Computed values

ordered GaSe₀.₅S₀.₅, free-standing 2D crystal by DFT-PBE -> mean distance to the nearest neighbour 2.429 Å, height between the outermost atoms 4.729 Å, lattice constant a 3.721 Å, mean distance from the Ga site to its 4 nearest neighbours 2.439 Å
1T-SnSe2 (P-3m1), at 2 GPa by GW (G0W0@PBE) -> computed band gap 0.56 eV; vs expt.: SnSe2 (P-3m1) at ambient pressure: band gap = 1.23 eV (piezoreflectance and absorption)
BaSrHfTiO6 (P4/nmm) by DFT-PBE (remark: doubtful) -> hole mass (harmonic mean over directions) 1.261 m_e
trigonal Pb₂MgSeTe₂ (P3̄m1), at the lattice parameters of Pb₂CdSeTe₂ by HSEsol -> computed smallest direct gap 1.160 eV
monoclinic ordered CdS₀.₂₅Se₀.₅Te₀.₂₅ (Cm), -2% [010] uniaxial strain by DFT-PBE -> mean electron effective mass 0.06 m_e
hexagonal TiSiC₂ (P6₃mc), -4.5% [11̄00] uniaxial strain by DFT-PBEsol -> hole mass (harmonic mean over directions) 0.443 m_e
cubic PtS₂ (Fd3̄m), at the lattice parameters of SnS₂ by HSE06@PBE -> computed band gap 1.86 eV; vs expt.: unstrained PtS2 (P-3m1): band gap = 0.95 eV
orthorhombic ordered InAs₀.₇₅Sb₀.₂₅ (Amm2), -3% (001) biaxial strain by DFT-PBEsol -> longest distance from As to its first shell of neighbours 2.661 Å, strain normal to the (001) plane 3.263 %
orthorhombic Pb₃HfTi₂O₉ (Cmmm) by SevenNet-l3i5 (machine-learned potential) -> formation energy -2.37 eV/atom
HfVSe4 (P2/m) by PBE+D3(BJ) -> computed band gap 0.00 eV
monoclinic Fe₃NiSb₃As₅ (Pm) by PET-OMat-S (machine-learned potential) -> volume 17.6 Å³/atom
HfZrO4 (Pmmn) by PBE0 -> computed smallest direct gap 6.593 eV